Benchmark for BaAlSi4O3N5 (Cmc21)

Volume. Calculations give 12.92 Å³/atom with DFT-r2SCAN. Experiment gives 13.17 Å³/atom (298 K, diffraction).